rhombohedral lanthanum oxyfluoride | HSE06 | theoretical electronic band gap 5.85 eV
HgV2O6 (space group Cmce) | DD-RSH-CAM with spin-orbit coupling | theoretical electronic band gap 4.88 eV
ThBeSbN (space group P4/nmm) | r2SCAN | theoretical electronic band gap 0.58 eV
InAsS (space group Pnma) | HSE06 | theoretical electronic band gap 1.37 eV
Be2Al2O5 (space group P2221) | r2SCAN | theoretical electronic band gap 5.59 eV
BaPbTi2O6 (space group R3m) | HSE06 | theoretical electronic band gap 3.72 eV
ReBO4 (space group I4_1/amd) | r2SCAN | theoretical electronic band gap 0.00 eV
RbVCl6 (space group C2/c) | DD-RSH-CAM with spin-orbit coupling | theoretical electronic band gap 2.84 eV
Li3Nb3MoRu4Ge4 (space group R3m), no spin | HSE06 | theoretical electronic band gap 0.60 eV
Ge2SeS (space group R3m) | HSE06 | theoretical electronic band gap 0.66 eV; vs expt.: Ge2SeS (alloy, Pnma): band gap 1.38 eV (polarised absorption and photoreflectance)
V3SbO10 (space group Pc) | r2SCAN+rVV10 | theoretical electronic band gap 1.72 eV
Cs4Cd3Te7 (space group Cm) | HSE06 | theoretical electronic band gap 0.99 eV
AgHg2AlSe4 (space group I-42m) | HSE06+D3 | theoretical electronic band gap 1.06 eV
Sr3NdGe4O12 (space group P4/mmm) | r2SCAN+rVV10 (remark: 4f levels left out) | theoretical electronic band gap 0.00 eV
Ag3PSe4 (space group Pmn2_1) | HSE06 | theoretical electronic band gap 1.31 eV
ZnTi3O7 (space group Cc) | HSE06 | theoretical electronic band gap 4.05 eV
ScInSe3 (space group R3m) | HSE06 | theoretical electronic band gap 1.68 eV
Au2InAlTe4 (space group I-4) | HSE06 | theoretical electronic band gap 0.63 eV
HgCd7Te8 (space group F-43m) | HSE06 | theoretical electronic band gap 1.28 eV
Cs2GaP (space group P-62m) | HSE06 | theoretical electronic band gap 0.00 eV
CuWMoO7 (space group C2) | HSE06 | theoretical electronic band gap 2.79 eV
CuCdSi3Sb5 (space group P1) | HSE06 | theoretical electronic band gap 0.63 eV
Cu2SnSiS4 (space group P3_121) | r2SCANh | theoretical electronic band gap 2.15 eV
Re2CoGaGe4 (space group P-4n2) | HSE06 | theoretical electronic band gap 0.06 eV
Sn2SeS (space group R3m) | HSE06 | theoretical electronic band gap 0.35 eV
Tl4SnTe2Se (space group I4/mcm) | r2SCAN+rVV10 | theoretical electronic band gap 0.00 eV
TiSi2N4 (space group P-3m1) | HSE06 | theoretical electronic band gap 1.65 eV
AgAuBe4 (space group Pmn2_1), no spin | r2SCAN | theoretical electronic band gap 0.00 eV
PtGeP2 (space group Pbcn) | r2SCANh | theoretical electronic band gap 0.83 eV
HgAsP (space group Pna21) | HSE06 | theoretical electronic band gap 1.28 eV
γ-silicon nitride (space group Fd-3m) | HSE06 | theoretical electronic band gap 4.77 eV; vs expt.: band gap 5.05 eV
Sc3Hf2Pt2Au3Sn5 (space group Imm2) | HSE06 | theoretical electronic band gap 0.63 eV